compound; space group; case; theory; calculated band-gap energy [eV]; lab value
ilmenite-type MgGeO₃; No. 148; -; r²SCANh; 5.9; MgGeO3 (Pbca): optical gap 5.68 eV (polycrystal, 295 K, diffuse reflectance)
SrLiAs; No. 189; -; an optimally tuned hybrid with spin-orbit coupling; 2.2; -
In₂AgS₃I; No. 8; -; r2SCAN; 1.1; -
Gd₂PBr₂; No. 156; -; r²SCAN+rVV10; 0.0; -
NaLaO2; I41/amd; -; HSE06; 4.6; -
CoSiSe; No. 14; -; r2SCAN; 0.8; -
γ-Y2Si2O7; P21/c; -; HSE06; 6.7; -
Pd₂I₂BrCl; No. 1; -; r²SCAN+rVV10; 0.5; -
Ti₂CuYS₆; No. 148; -; HSE06; 1.4; -
Mo₆Rb₅As₃S₃; No. 187; no spin; r²SCAN+rVV10; 0.0; -
NbGaRa₂O₆; No. 225; -; r²SCANh; 4.6; -
SnAlCuS₄; No. 63; -; r2SCAN; 0.0; -
Hg₃Te₂I₂; No. 199; -; HSE06; 2.5; Hg3Te2I2 (C2/c): band gap 1.93 eV
AlPO4-34; R-3; -; HSE06; 7.5; AlPO4 (phase not stated): optical gap 8.1 eV
MnC₂N₂; No. 102; -; r2SCAN; 3.4; -
AgLiS; No. 70; -; HSE06; 2.2; -
Pt₃Rb₂Se₄; No. 191; -; HSEsol; 2.4; -
HfTl₂F₆; No. 164; -; HSE06; 6.0; -
Zn3VSiN5; P21; -; HSE06; 3.3; -
FeNaCs₂Cl₆; No. 160; -; r²SCAN+U+rVV10; 0.6; FeNaCs2Cl6 (Fm-3m): optical gap 2.48 eV (at 90 K, by optical absorption, on a single crystal)
CuCa₂O₃; No. 71; -; HSE06; 3.4; band gap 1.7 eV (electron spectroscopy)
Ni3V2O8; Cmce; -; r²SCAN+rVV10; 2.0; band gap 2.29 eV (Kagome staircase, single crystal, 300 K, optical absorption)
VO₂H; No. 62; -; HSE06; 2.4; -
KMn3O6; Cmcm; -; PBE; 0.0; -